First-principles data

Within rev-vdW-DF2, CrPdSe4 in P2/m is found to have a formation energy per atom of -0.35 eV/atom.

Sn4CdSe5 in I4/m ((001) in-plane biaxial strain of +1.5%) was studied in r2SCAN (remark: doubtful: the cells may differ in a second way, such as a distortion that only some of them made, so their differences needn't come from the stated change), where its total energy per atom referenced to zero strain equals 2.117 meV per atom and its mean in-plane stress (negative in compression) equals 1.526 GPa.

Mg2Co2Sn in P4/mbm was studied in TASK, where its net magnetic moment μ equals 0.50 μB/atom.

Experiment gives PbSe0.5Te0.5 (alloy, Fm-3m) a band gap of 0.3 eV (300 K, optical gap). Within r2SCAN+rVV10, Pb2SeTe in Cm is found to have a calculated bandgap of 0.81 eV.

Within WC, SnLi8GeO8 in Amm2 (+4.5% [010]/[001] shear strain) is found to have an effective mass of electrons of 0.57 m_e.

Within AM05, CoBaO2H in P4/mmm is found to have a polycrystalline shear wave velocity of 3.476 km/s and an elastic-constant Debye temperature TD of 508.9 K.

Within PBEsol, ZnV8 in I4/mmm (+0.5% uniaxial strain parallel to [100]) is found to have a V/N of 13.1 Å3/atom.

cubic TaScPb2O6 in Fm-3m was studied in HSE06, where its calculated Eg (direct) equals 3.668 eV and its directionally averaged hole effective mass (harmonic mean) equals 0.464 m_e.

Al5Te6 in C2/m was studied in r2SCAN (remark: without LO-TO splitting), where its highest optical phonon frequency at Γ equals 297 cm⁻¹.

Sn3SiO8 in I-42m was studied in r2SCAN (remark: without LO-TO splitting), where its highest optical phonon frequency at Γ equals 852 cm⁻¹.

Within SCAN, RhLiRb2F6 in Fm-3m is found to have a calculated Eg (direct) of 2.620 eV.

MnAg5 in Cmmm was studied in LAK (remark: doubtful: it includes the strain energy of another functional's geometry), where its formation energy per atom equals 0.11 eV/atom.

ZnPb5SeTe5 in P3m1 was studied in LAK (remark: doubtful: it includes the strain energy of another functional's geometry), where its formation energy per atom equals -0.44 eV/atom.

Within PBEsol+D3, Zn4Sr2GeSi3 in P-4m2 ((001) in-plane biaxial strain of +2%) is found to have a calculated bandgap of 0.00 eV.

TiZrPb2O6 in Pmm2 (biaxially strained by +1.5% in the (001) plane, cell otherwise fixed) was studied in PBE0, where its calculated bandgap equals 4.10 eV.

Co2BiSbO6 in R-3 (spins ferromagnetic) was studied in r2SCAN, where its electronic DOS in a window of about ±0.2 eV centered on the Fermi energy equals 0.681 states/eV per atom, its spin polarization near EF equals -100 % and its largest local spin magnetic moment μ_spin equals 2.641 μB.

Ag3RbCl6 in Cmmm was studied in r2SCAN, where its unit-cell parameter a equals 9.301 Å, its unit-cell edge length b equals 13.79 Å, its unit-cell parameter c equals 4.102 Å, its mass density equals 3.923 g/cm^3 and its average nearest-neighbor distance equals 2.541 Å.

Within MACE-MPA-0 (machine-learned potential), Fe2Pt5Ni3 in C2/m (+2% uniaxial strain along [010]) is found to have a total energy per atom referenced to zero strain of 2.157 meV per atom and a stress along the uniaxial loading direction (positive for tension) of 2.575 GPa.

Within vdW-DF2, BiSb3As4Se4 in Cm is found to have a formation energy per atom of -0.11 eV/atom.

In the lab, CdSe0.8Te0.2 (alloy, P63mc) shows a band gap of 1.56 eV (film, optical absorption). Within PBEsol0, ordered CdSe0.8Te0.2 in R3m is found to have a calculated bandgap of 1.43 eV.

Cd4Rb3CsO2Se4 in P1 was studied in SevenNet-l3i5 (machine-learned potential), where its formation energy per atom equals -1.00 eV/atom.

Within rev-vdW-DF2, PbHgCu2SeTe3 in Cm (remark: doubtful: it includes the strain energy of another functional's geometry) is found to have a formation energy per atom of -0.08 eV/atom.

alpha-MnSO4 ((001) in-plane biaxial strain of -2.4%) was studied in optB86b-vdW, where its net magnetic moment μ equals 0.83 μB/atom.

ScBaP2O8 in P-3m1 was studied in LDA, where its electronic DOS in a window of about ±0.4 eV centered on the Fermi energy equals 0.651 states/eV per atom.